First-principles data

* HfZrS2Se2 (C2/m), sheet, 5 layers: HSE03 calculated Eg (direct) 1.286 eV, hole effective mass (harmonic mean over directions) 0.241 m0
* NaAgF2 (C2/m), (100) surface, 8.2 Å film: HSE06 calculated Eg (direct) 4.140 eV
* Rb2NaRhBr6, (10-10) thin film, ≈13-Å-thick layer with the outermost Rb substituted by K, indices in the ordered crystal's lattice basis: sX-LDA calculated Eg (direct) 3.132 eV
* (100) SrCaMgAsSb surface (Cmc21, #36), 9.0 Å thick: BLYP calculated Eg (direct) 0.779 eV
* KScSe2 (R-3m, #166): HISS calculated Eg (direct) 3.638 eV
* (110) RbPS3 surface (Immm, #71), 21.4 Å thick: LDA calculated Eg (direct) 1.798 eV
* Ge2Si10H3, atomically thin sheet, outermost H replaced by F: HSE06 calculated Eg (direct) 1.641 eV
* (110) B4CO4 surface (I-4, #82), 4.0 Å thick: LDA calculated Eg (direct) 3.941 eV
* Hf2Sn3Se10 (C2/m), sheet, 1 layer: HSE03 (remark: doubtful) calculated Eg (direct) 0.977 eV
* (010) TiSiC2 surface (Pmc21, #26), 11.9 Å thick: HSE06 calculated Eg (direct) 1.100 eV
* (11-20) CdTiTeO6 surface (P312, #149), 7.7 Å thick: PBEsol calculated Eg (direct) 1.908 eV
* diindium pentatelluride(II), atomically thin sheet, layer count 2: r2SCAN+D3(BJ) (remark: doubtful: the cells may differ in a second way, such as a distortion that only some of them made, so their differences needn't come from the stated change) calculated Eg (direct) 1.402 eV
* (001) Ba3Si2As4 surface (C2/c, #15), 9.7 Å thick: HISS+SOC calculated Eg (direct) 1.656 eV
* (100) AgCd2AlO4 surface (I-42m, #121), 10.1 Å thick: HSE12s calculated Eg (direct) 1.797 eV
* (11-20) In4N3As surface (P3m1, #156), 5.5 Å thick: HSE06 calculated Eg (direct) 1.124 eV
* Cs2K2HgSb2 (R-3m), (11-20) surface, 6.1 Å film: HISS calculated Eg (direct) 1.266 eV
* ZrS2 (R-3m), sheet, 3 layers: r2SCAN+D3(BJ) calculated Eg (direct) 1.989 eV
* CaBe2N2 (I4/mcm), (100) surface, 8.3 Å film: HSE06 calculated Eg (direct) 3.028 eV
* Cs2TeCl4Br2 (I4/mmm), (100) surface, 11.3 Å film: PBEsol+D3(BJ) calculated Eg (direct) 2.557 eV
* GeSi5 (R32): TASK calculated Eg (direct) 1.611 eV
* Li2AgAsS4 (I-42m), (100) surface, 8.3 Å film: PBEsol calculated Eg (direct) 0.805 eV
* magnesium germanium nitride (I-42d, #122): HSE06 calculated Eg (direct) 3.996 eV, hole effective mass (harmonic mean over directions) 0.580 m0 [experimental value: MgGeN2 (Pna21): band gap 4.28 eV (film, optical transmittance)]
* AgGa2AsSe2 (I-4m2), (100) surface, 4.0 Å film: PBEsol (remark: doubtful: the gap is so narrow that the bands may be crossed or inverted) calculated Eg (direct) 0.083 eV
* Cs2K2CdP2 (R-3m, #166): r2SCAN calculated Eg (direct) 1.230 eV
* PbAt2 (R-3m): HISS+SOC calculated Eg (direct) 0.830 eV
* strontium metatantalate, (010) thin film, around 8 Å in thickness, indices relative to the ordered structure's axes: LDA calculated Eg (direct) 3.601 eV
* CsZnI3 (C2/m, #12): HSEsol calculated Eg (direct) 4.141 eV
* Ta2Cr2O11 (R-3m, #166), atomically thin sheet, layer count 2: TM calculated Eg (direct) 1.976 eV
* Zr2TiO6 (P42/mnm, #136): LDA calculated Eg (direct) 2.531 eV
* AsP (P21/m, #11), atomically thin sheet, layer count 2: rVV10 calculated Eg (direct) 0.954 eV [experimental value: bulk AsP (alloy, Cmce): band gap 0.23 eV (FTIR absorption)]
* Pb4GeSe5 (I4): HSEsol calculated Eg (direct) 0.921 eV [experimental value: Pb4GeSe5 (alloy, Fm-3m): band gap 0.35 eV (300 K)]
* Nb2Sn3S7Se3 (Cm, #8), atomically thin sheet, layer count 2: HISS calculated Eg (direct) 0.530 eV